{"compound": "LaGaAl3", "space_group": "No. 107", "system": "(100) face, 8.5 Å film", "method": "r2SCAN+rVV10+SOC", "remark": "doubtful: it includes the strain energy of another functional's geometry", "specific surface energy [J m-2]": 1.12}
{"compound": "Zn7SSe6", "space_group": "Imm2", "method": "HSE06", "computed maximum bandgap in the neighbourhood of the Fermi energy [eV]": 2.402, "computed energy of the lowest unoccupied state relative to the highest occupied state [eV]": 2.402}
{"compound": "Nb4AuSiC2", "space_group": "No. 187", "system": "nitrogen on the carbon site, 1 in 8", "method": "HSE06", "density of electronic states g(E) within roughly 0.4 eV on either side of the Fermi level [states/eV per atom]": 0.362}
{"compound": "LaAlSi2", "space_group": "No. 164", "system": "(11-20) face, 10.4 Å film", "method": "HSE06", "work function [eV]": 3.56}
{"compound": "Ca3Mg3In2Ga", "system": "(10-10)-oriented film, about 14 Å thick (on the ordered crystal's own axes)", "method": "PBEsol", "remark": "doubtful", "density of electronic states g(E) within roughly 0.2 eV on either side of the Fermi level [states/eV per atom]": 0.599}
{"compound": "Ag3PS4", "space_group": "Pmn21", "system": "Bi substituting for Ag (site 1 of 2), 1 in 12", "method": "r2SCAN", "mean dopant–neighbour distance over the 4 closest atoms [Å]": 2.772, "volume change per atom [%]": 2.015}
{"compound": "InGa2Al3Sb6", "space_group": "No. 146", "method": "HSE12s", "computed VBM–CBM gap [eV]": 0.96}
{"compound": "Ir2ZnGa", "space_group": "No. 225", "system": "silicon on the gallium site, 1 in 8", "method": "TM", "density of electronic states g(E) within roughly 0.4 eV on either side of the Fermi level [states/eV per atom]": 0.268}
{"compound": "Ti6Co7Al16", "space_group": "No. 225", "system": "tungsten on the titanium site, 1 in 6", "method": "PET-OMat-S (machine-learned potential)", "ΔE_sub [eV]": 1.01}
{"compound": "Rh2Pt5", "space_group": "No. 12", "system": "(001) face, 6.1 Å film", "method": "OFR2", "work function [eV]": 5.07}
{"compound": "Zr2TaGe6", "space_group": "No. 21", "system": "(001) face, 13.9 Å film", "method": "HSE06", "density of electronic states g(E) within roughly 0.2 eV on either side of the Fermi level [states/eV per atom]": 0.385}
{"compound": "WSSe", "space_group": "No. 62", "method": "r2SCAN+D3(BJ)", "computed maximum bandgap in the neighbourhood of the Fermi energy [eV]": 1.134, "computed energy of the lowest unoccupied state relative to the highest occupied state [eV]": 1.134, "experiment": "WSSe (P3m1): optical gap = 1.89 eV (film, 1 layer, 4 K, reflectance contrast and photoluminescence)"}